First-principles data

1. CeAuI₅ (C2/c): r2SCAN+rVV10 calculated energy gap 0.8 eV
2. orthorhombic antiperovskite Ba₃GeO: HSE06 calculated energy gap 0.6 eV [observed: band gap 0.58 eV (orthorhombic inverse perovskite, ceramic, 300 K, diffuse reflectance)]
3. K2YPuS4 (P2/m): HSE06 calculated energy gap 2.1 eV
4. In₁₀GaSn₄ (I4/m): r2SCAN calculated energy gap 0.0 eV